Simulation summary

Within SevenNet-l3i5 (machine-learned potential), Sr₂AuO₂Br in R-3m, No. 166 is found to have an elastic constant C44 of 11.54 GPa, a Poisson's ratio (Hill average) of 0.350, a longitudinal speed of sound in a polycrystal of 3.489 km/s, a transverse speed of sound in a polycrystal of 1.677 km/s and an elastic Debye temperature of 195.3 K.

Within PET-MAD-S 1.6 (machine-learned potential), Mo2GeSi3 in Amm2 (remark: without LO-TO splitting) is found to have a highest zone-center phonon of 396 cm-1.

Within optB88-vdW, Lu₂Si₂O₇ in C2/m, No. 12 is found to have a volume of 12.8 Å³/atom. When it is measured, the volume is 12.51 Å³/atom (293 K, diffraction).

Within r2SCAN+SOC, Mo₅IrAl₂ in P-4m2, No. 115 is found to have a density of states within about 0.2 eV of the Fermi level of 0.593 states/eV per atom.

KRbMg₃GeP₄ in P2, No. 3 (+2.4% strain along the [001] axis, no transverse cell relaxation) was studied in HSE06 (remark: without LO-TO splitting), where its highest zone-center phonon equals 378 cm-1.

Within PBEsol, Cd₃HgSe₃Te in P3m1, No. 156 (remark: doubtful) is found to have a lattice thermal conductivity along the c axis at 300 K of 1.139 W/(m K).

PdTe₂ in P-3m1, No. 164 (uniaxial strain ∥ [11-20]: -2%) was studied in SevenNet-l3i5 (machine-learned potential) (remark: without LO-TO splitting), where its highest zone-center phonon equals 157 cm-1.

La₆WO₁₂ in R-3, No. 148 was studied in r2SCAN+rVV10, where its calculated band gap equals 3.55 eV.

Within PBEsol, HfZr₃Ag₂ in P4mm, No. 99 is found to have an elastic constant C33 of 145.6 GPa, an elastic constant C44 of 71.38 GPa, a Poisson's ratio (Hill average) of 0.328, a longitudinal speed of sound in a polycrystal of 4.399 km/s, a transverse speed of sound in a polycrystal of 2.224 km/s and an elastic Debye temperature of 271.6 K.

Ga4PSb3 in P-4m2 was studied in r²SCAN, where its formation energy equals -0.25 eV/atom.

Pt₃Cd in P4/mmm, No. 123 was studied in HSE06, where its formation energy equals -0.22 eV/atom.

TiCr₂SiC₄ in P3m1, No. 156 was studied in r²SCAN, where its lattice constant a equals 3.207 Å, its lattice constant c equals 9.777 Å, its density equals 4.348 g/cm³ and its mean distance to the nearest neighbour equals 1.907 Å.